Li<sub>8</sub>Mn<sub>3</sub>Si<sub>4</sub>O<sub>15</sub> [Cm, #8] / r2SCAN+U / bulk elastic modulus 80 GPa
Ba<sub>2</sub>Al<sub>2</sub>Te<sub>5</sub> [P1, #1] / r²SCAN / mass per unit volume 4.49 g/cc / E<sub>hull</sub> (compound itself excluded from the hull) 160 meV per atom / cohesive energy 3.67 eV per atom
Ni<sub>2</sub>Pd<sub>4</sub>CuAu [P4/mmm, #123], (201) surface / r²SCAN / E<sub>surf</sub> 1.4 J m⁻²
KCrTeSe [F-43m, #216] / r2SCAN+rVV10 / bulk elastic modulus 46 GPa
BaLaFe<sub>3</sub>O<sub>7</sub> [Cmm2, #35] / r2SCAN+U, by a search for non-collinear orders / net magnetic moment (non-collinear calculation) 0.00 μB per formula unit
FeSiN<sub>2</sub> [Pna2<sub>1</sub>, #33], element: Fe / r2SCAN+U+V (U and V by linear response) / r2SCAN+U+V band gap 3.94 eV
Pt<sub>3</sub>HgCd<sub>2</sub> [Cmmm, #65] / the RPA on the bulk modulus (on r2SCAN's orbitals) / random phase approximation (RPA) bulk modulus B 170 GPa
MgSnN2 [R-3m] / r2SCAN+rVV10 / calculated E<sub>g</sub> (direct) 2.73 eV; vs experiment: MgSnN2 (alloy, Fm-3m): band gap 2.3 eV
orthorhombic Ba2LaGaS5 [Pnma, orthorhombic] / r²SCAN / E<sub>f</sub> -2.0 eV per atom
SrCoSc2S6 [Pnma] / r²SCAN / maximum local magnetic moment 0.34 μ_B / spontaneous magnetization 0.05 T / magnitude of the spin polarisation of the Fermi-level density of states 48 % / FM stabilisation energy against the most favourable competing order 8 meV per magnetic atom
baria (BaO) [P6<sub>3</sub>mc, #186] / r²SCAN / clamped-ion permittivity ε<sub>∞</sub> computed with the r2SCAN functional 3.49; vs experiment: BaO (Fm-3m): electronic permittivity 4 (square of refractive index)
ScC<sub>3</sub>N<sub>5</sub> [P2<sub>1</sub>/c, #14] / r2SCAN+rVV10 / E<sub>f</sub> -0.5 eV per atom
Sr<sub>3</sub>Sc<sub>2</sub>O<sub>6</sub> [Cmce, #64], (100) surface / r²SCAN / E<sub>surf</sub> 1.1 J m⁻²
ScNb<sub>2</sub>Pd [Pmma, #51] / r²SCAN / mass per unit volume 7.80 g/cc / E<sub>hull</sub> (compound itself excluded from the hull) 9 meV per atom / cohesive energy 5.69 eV per atom / total DOS at the Fermi energy 0.98 per eV per atom
CaCu2O2 [I41/amd], light: 405, lifetime: 1, gap: HSE06, bands: semilocal / AMSET (on r2SCAN's bands) / electron mobility μ<sub>n</sub> in the solar cell 81.2 cm²/(V s) / hole mobility in the cell 5.4 cm²/(V s)
Be<sub>7</sub>C<sub>2</sub>N<sub>2</sub> [Fd-3m, #227] / r2SCAN+rVV10 / total magnetic moment per atom 0.0 μ_B/atom
LuNi<sub>7</sub>O<sub>12</sub> [Im-3, #204], (110) surface / r²SCAN / E<sub>surf</sub> 1.7 J m⁻²
W<sub>5</sub>Mn<sub>2</sub>B<sub>6</sub> [Amm2, #38] / r²SCAN / mass per unit volume 13.53 g/cc / E<sub>hull</sub> (compound itself excluded from the hull) 66 meV per atom / cohesive energy 6.77 eV per atom / total DOS at the Fermi energy 0.37 per eV per atom
Li<sub>3</sub>Te<sub>2</sub> [C2, #5] / r²SCAN / calculated E<sub>g</sub> (direct) 1.14 eV
ε1-Cu3Ge [Pmmn] / r²SCAN / total magnetic moment per atom 0.0 μ_B/atom
Ni<sub>3</sub>Te<sub>4</sub> [C2/m, #12] / r2SCAN+rVV10 / mass per unit volume 8.13 g/cc / E<sub>hull</sub> (compound itself excluded from the hull) 19 meV per atom / cohesive energy 3.75 eV per atom / total DOS at the Fermi energy 0.53 per eV per atom
Sr<sub>2</sub>MgIn<sub>2</sub>N<sub>4</sub> [C2/m, #12] / r²SCAN / E<sub>f</sub> -0.6 eV per atom
SrLaFe<sub>3</sub>O<sub>7</sub> [P2<sub>1</sub>, #4] / r2SCAN+U / bulk elastic modulus 95 GPa
ScFe4Ga8 [I4/mmm] / r²SCAN / mass per unit volume 7.32 g/cc / E<sub>hull</sub> (compound itself excluded from the hull) 38 meV per atom / cohesive energy 3.71 eV per atom / total DOS at the Fermi energy 0.46 per eV per atom